Crystal & Space group & Case & Functional & Remark & Highest-frequency Γ mode without LO–TO splitting [1/cm] & experiment \\
\hline
NbP & I4$_1$md & +3% uniaxial strain along [001], other dimensions held & PET-MAD-S 1.6 (machine-learned potential) & without LO-TO splitting & 344 & unstrained NbP (I41md): highest zone-centre phonon = 391 cm⁻¹ (single crystal, Raman at room temperature) \\